formula	space group	case	experiment	method	remark	result
half-Heusler NiDySb	-	-	-	DFT-PBEsol	-	DOS near EF (about ±0.2 eV) 2.881 states/eV per atom; mean magnitude of the group velocity on the Fermi surface 0.372 10⁵ m/s; near-EF spin polarization -96.33 %; max. atomic spin moment ms 4.798 μ_B
Ni	Fm-3m	-	ordered moment = 0.6 μB (for Ni, reduced to saturation at 0 K)	DFT-PBE	-	DOS near EF (about ±0.2 eV) 1.598 states/eV per atom; mean magnitude of the group velocity on the Fermi surface 2.941 10⁵ m/s; near-EF spin polarization -78.95 %; max. atomic spin moment ms 0.669 μ_B
NbC	-	(001) film, about 11 Å thick, with V for the outermost Nb	-	DFT-PBE	-	DOS near EF (about ±0.2 eV) 0.501 states/eV per atom
tetragonal YB2C2 (1 0 1) surface	P4/mbm	8.8 Å film	-	DFT-PBEsol	-	DOS near EF (about ±0.2 eV) 0.222 states/eV per atom
indium (In)	-	(110) film, about 10 Å thick, with Li for the outermost In	-	DFT-PBEsol	-	DOS near EF (about ±0.2 eV) 0.417 states/eV per atom
monoclinic Ti2ZrN3 (1 0 0) surface	C2/m	13.0 Å film	-	DFT-PBEsol	-	DOS near EF (about ±0.2 eV) 0.377 states/eV per atom
monoclinic CrCoSi2 (0 0 1) surface	P21	4.6 Å film	-	DFT-PBE	-	DOS near EF (about ±0.2 eV) 0.704 states/eV per atom; near-EF spin polarization -23.82 %; max. atomic spin moment ms 2.473 μ_B
δ-TiH2	Fm-3m	(111) surface, 23.0 Å film	-	DFT-PBE	-	DOS near EF (about ±0.2 eV) 0.656 states/eV per atom
rutile-type chromium dioxide (1 0 0) surface	-	11.0 Å film	-	DFT-PBEsol	-	DOS near EF (about ±0.2 eV) 0.350 states/eV per atom; near-EF spin polarization 99.81 %; max. atomic spin moment ms 2.192 μ_B
rhombohedral Al4ZnPd (11-20) surface	R-3m	8.3 Å film	-	optB86b-vdW	-	DOS near EF (about ±0.2 eV) 0.448 states/eV per atom
orthorhombic W2GeSi3 (0 1 0) surface	Amm2	9.1 Å film	-	DFT-PBEsol	-	DOS near EF (about ±0.2 eV) 0.531 states/eV per atom
trigonal Sn2AuPd2Ag (10-10) surface	P-3m1	12.1 Å film	-	DFT-PBEsol	doubtful: the cells may differ in a second way, such as a distortion that only some of them made, so their differences needn't come from the stated change	DOS near EF (about ±0.2 eV) 0.404 states/eV per atom
orthorhombic InNi2Sb	Pmn21	-	-	DFT-PBE	-	DOS near EF (about ±0.2 eV) 0.436 states/eV per atom
CsCl-type AgLi	Pm-3m	-	-	DFT (LDA)	-	DOS near EF (about ±0.2 eV) 0.291 states/eV per atom; mean magnitude of the group velocity on the Fermi surface 8.813 10⁵ m/s
MnP	-	(001) film, about 9 Å thick, with B for the outermost P	-	DFT-PBEsol	doubtful: the cells may be in different spin or electronic states, so their differences needn't come from the stated change	DOS near EF (about ±0.2 eV) 0.636 states/eV per atom; near-EF spin polarization -28.25 %; max. atomic spin moment ms 1.727 μ_B
rutile vanadium dioxide (1 0 0) surface	P42/mnm	9.1 Å film	-	DFT-PBEsol	-	DOS near EF (about ±0.2 eV) 0.418 states/eV per atom; near-EF spin polarization 86.80 %; max. atomic spin moment ms 1.036 μ_B
orthorhombic dicalcium cuprate (Ca2CuO3)	Immm	(0 1 0) surface plane, 3.8 Å film	-	DFT-r2SCAN	-	DOS near EF (about ±0.2 eV) 0.580 states/eV per atom
TaNbW2Si8	Cmm2	(010) surface, 8.0 Å film	-	DFT-PBEsol	-	DOS near EF (about ±0.2 eV) 0.508 states/eV per atom
L10 GaMn (1 1 0) surface	P4/mmm	11.5 Å film	-	DFT-r2SCAN	-	DOS near EF (about ±0.2 eV) 0.498 states/eV per atom; near-EF spin polarization -36.45 %; max. atomic spin moment ms 3.692 μ_B
rhombohedral elemental silver (Ag)	R-3m	(10-11) surface plane, 4.9 Å film	-	DFT-PBEsol	-	DOS near EF (about ±0.2 eV) 0.305 states/eV per atom
AlIr	-	(110) film, about 11 Å thick, with Pt for the outermost Al	-	DFT (LDA)	doubtful	DOS near EF (about ±0.2 eV) 0.568 states/eV per atom
tetragonal MoTiN	I-4m2	-	-	DFT-PBEsol	-	DOS near EF (about ±0.2 eV) 0.547 states/eV per atom
hexagonal CoIr (10-10) surface	P63/mmc	9.2 Å film	-	DFT-PBE	not the ground state	DOS near EF (about ±0.2 eV) 1.500 states/eV per atom; near-EF spin polarization -22.30 %; max. atomic spin moment ms 1.761 μ_B
orthorhombic Pd3Ir2 (0 0 1) surface	Immm	20.3 Å film	-	DFT-PBE	-	DOS near EF (about ±0.2 eV) 1.427 states/eV per atom
LaSrI4	-	(001) film, about 9 Å thick	-	DFT-PBE	doubtful	DOS near EF (about ±0.2 eV) 0.720 states/eV per atom
hafnium monocarbide (HfC)	-	(110) film, about 14 Å thick, with Ta for the outermost Hf	-	DFT-PBE	-	DOS near EF (about ±0.2 eV) 0.310 states/eV per atom
tetragonal Cd2SSe (1 0 0) surface	P4/nmm	10.0 Å film	-	DFT (LDA)	-	DOS near EF (about ±0.2 eV) 0.079 states/eV per atom
rhombohedral Ga2Li3 (0001) surface	R-3m	4.6 Å film	-	revPBE	-	DOS near EF (about ±0.2 eV) 0.542 states/eV per atom
orthorhombic iron diantimonide (FeSb2)	Pnnm	(0 0 1) surface plane, 7.8 Å film	-	DFT-PBEsol	doubtful	DOS near EF (about ±0.2 eV) 0.880 states/eV per atom
tetragonal TiHfN2	P4/mmm	-	-	DFT-r2SCAN	-	DOS near EF (about ±0.2 eV) 0.397 states/eV per atom; mean magnitude of the group velocity on the Fermi surface 7.605 10⁵ m/s
monoclinic W4Ti (1 0 0) surface	C2/m	19.2 Å film	-	DFT-PBE	-	DOS near EF (about ±0.2 eV) 0.737 states/eV per atom
AuSbTe2	R3m	(11-20) surface, 6.2 Å film	-	RPBE	-	DOS near EF (about ±0.2 eV) 0.502 states/eV per atom